Simulation summary

Compound	Space group	Case	experiment	Method	Remark	Result
PdCo	R-3m	-	-	DFT-PBEsol	-	a-axis length 2.639 Å; cell length c 12.67 Å; theoretical density 10.78 g/cc; mean NN distance 2.604 Å; mean interatomic distance between cobalt and its 12 nearest neighbouring atoms 2.622 Å
SnSSe	P3m1	sheet, 2 layers	SnSSe (alloy, P-3m1): band gap = 1.59 eV (nanostructure, diffuse reflectance)	DFT (LDA)	-	calculated electronic band gap 0.76 eV
ZnCd₂Mg₃Se₆	Cm	P substitutional on Se (site 5 of 6), P doping level: 16.7%	-	HSE03	doubtful	M_tot per cell 0.000 μB; maximum local spin moment 0.000 μB
InGaScN3	P21	-	-	DFT (LDA)	-	mean atomic volume 13.2 Å³ per atom